DFT results

AgIn2SbTe2 (Cm)
functional: r²SCAN
G: 16 GPa
elastic modulus: 43 GPa

HgBiSb (P3m1, #156)
functional: r2SCAN+rVV10
G: 14 GPa
elastic modulus: 37 GPa

PbLaO2Cl (I4mm)
functional: r2SCAN+rVV10
G: 26 GPa
elastic modulus: 65 GPa

Co3O4 (Fd-3m)
functional: r2SCAN+U
G: 89 GPa
elastic modulus: 235 GPa
experiment: shear modulus = 83.7 GPa (polycrystal, 295 K, resonant ultrasound spectroscopy), Young's modulus = 219 GPa (polycrystal, 295 K, resonant ultrasound spectroscopy)